First-principles data

rhodium monoboride [No. 187]; r²SCAN; volume: 10 Å³/atom
Fr2KAsH2F4 [No. 139]; PBEsol; volume: 20 Å³/atom
silver(I) hexafluoroantimonate [No. 148], 6 GPa; LDA; volume: 12 Å³/atom [measured: AgSbF6 (Ia-3) at ambient pressure: volume 14.93 Å³/atom (diffraction)]
C16 Zr2Ni, [110] axis strained uniaxially by +1.5%; HSE06; volume: 18 Å³/atom [measured: unstrained Zr2Ni (I4/mcm): volume 18.32 Å³/atom (diffraction)]
MgCd3S3Se [Pm]; LDA; volume: 24 Å³/atom
MgCd2HgSe4 [No. 25]; PBEsol+U; volume: 28 Å³/atom
Na2PbGeTe3Se [Cm]; r²SCAN; volume: 30 Å³/atom
10H-carborundum [No. 156], +0.5% (10-10) biaxial strain; GFN1-xTB (tight binding); volume: 11 Å³/atom [measured: unstrained SiC (P3m1): volume 10.34 Å³/atom (diffraction)]
RhPdNi2Ge2 [No. 99]; HSE06; volume: 13 Å³/atom
CaTiPt2Ge [No. 119]; revTPSS; volume: 19 Å³/atom
TaRuRhCu [No. 47]; PBEsol; volume: 14 Å³/atom
ScZr3 [No. 25]; r²SCAN+D3(BJ); volume: 23 Å³/atom